Simulation summary

## Sr2CuO2I (space group R-3m), (0001) biaxial strain, ε = -0.8%
evGW0@r²SCAN results
calculated VBM–CBM gap: 4.12 eV

## indium gallium aluminum selenide InGaAlSe3 (space group Cm)
HSE06+D3(BJ) results
calculated VBM–CBM gap: 2.20 eV

## C32H30O8S2 (space group P-1), under an applied pressure of 1 GPa
HSE06+D3(BJ) results
calculated VBM–CBM gap: 1.18 eV

## zinc-blende aluminum monophosphide (space group F-43m)
B3LYP results
calculated VBM–CBM gap: 3.06 eV
experimental value: band gap = 2.45 eV (300 K)

## UAs (space group Fm-3m)
mTASK results
calculated VBM–CBM gap: 0.00 eV
experimental value: band gap = 0 eV (a metal, no gap)

## In2Ga3As2Sb3 (space group R3m), -0.8% biaxial strain in the (0001) plane
DFT (PBEsol) results
calculated VBM–CBM gap: 0.00 eV

## intermetallic RaCr2Bi2 (space group I4/mmm), (110) biaxial strain, ε = +2%
hybrid DFT (HSE06) results
calculated VBM–CBM gap: 0.00 eV

## CaHfSiGeO7 (space group P1)
DD-PBE0 results
calculated VBM–CBM gap: 7.56 eV

## zirconium cobalt palladium phosphide Zr4CoPdP2 (space group Pm)
optB88-vdW results
calculated VBM–CBM gap: 0.00 eV

## BaCa2NP (space group P4/mmm), at 1.5 GPa
HSE12s results
calculated VBM–CBM gap: 0.49 eV

## intermetallic Ti5Cu3Pt2 (space group P3m1)
DFT (PBEsol) results
calculated VBM–CBM gap: 0.00 eV

## PbGe3SSe3 (space group Cm)
HISS results
calculated VBM–CBM gap: 0.82 eV

## perovskite KZnF3 (space group Pm-3m), -1.2% biaxial strain in the (110) plane
HSE06@PBE results
calculated VBM–CBM gap: 6.31 eV

## α-stannous selenide (space group Pnma), +6.75% [100]/[001] shear strain
r²SCANh results
calculated VBM–CBM gap: 1.16 eV
experimental value: unstrained SnSe (orthorhombic (GeS-type, Pnma)): band gap = 0.99 eV (single crystal, 20 K, x-polarised optical absorption)

## intermetallic TaCo8 (space group I4/mmm), without spin polarization
hybrid DFT (HSE06) results
calculated VBM–CBM gap: 0.00 eV

## InAl5As5Sb (space group Cm), uniaxial strain ε = +0.8% along [010]
DFT (PBEsol) results
calculated VBM–CBM gap: 0.94 eV